BaGa2B2O7 [Cmcm] | r2SCAN | ρ_calc: 4.59 g/cm3 | energy relative to the most stable decomposition products: -7 meV atom⁻¹ | cohesive energy: 5.90 eV atom⁻¹
BaSb₂O₆ [P-31m], (2-1-12) surface | r2SCAN | surface formation energy: 0.95 J m-2
Bi₁₁SbF₃₆ [C2], (100) surface | r2SCAN | surface formation energy: 0.45 J m-2
Al₂GaP₃ [Cc] | r²SCAN, at 300 K with vibrations | vibrationally corrected r²SCAN volume at 300 K: 20.60 Å³/atom
AlCo₂Si [Fm-3m], (110) surface | r2SCAN | surface formation energy: 1.95 J m-2
FeHo₃B₇ [Cmcm] | r2SCAN | ρ_calc: 8.50 g/cm3 | energy relative to the most stable decomposition products: -9 meV atom⁻¹ | density of states at the Fermi level: 0.19 per eV per atom
AuSr₂Ge₂ [C2/m], interstitial B | r2SCAN (remark: with the framework broken) | E_bind (single B interstitial): -0.92 eV
perovskite WLaN₃ | r2SCAN | bulk modulus: 182 GPa
Gd4Ga2O9 [P21/c] | HSE06 | calculated min. direct gap: 5.23 eV
tellurite (TeO₂) | r²SCAN+D4 | calculated bandgap energy: 2.63 eV; vs experiment: optical gap 3.7 eV (optical absorption)
Au₃CaLi₂ [P6₃/mmc], (10-10) surface | r2SCAN | surface formation energy: 0.79 J m-2
WNi3 [Pmmn], (001) surface, sites: 1 | RPA, on RPBE's structures | H₂O adsorption energy (RPA): -0.45 eV | NH₃ adsorption energy (RPA): -0.94 eV | RPA adsorption energy of H₂O relative to that of NH₃: 0.49 eV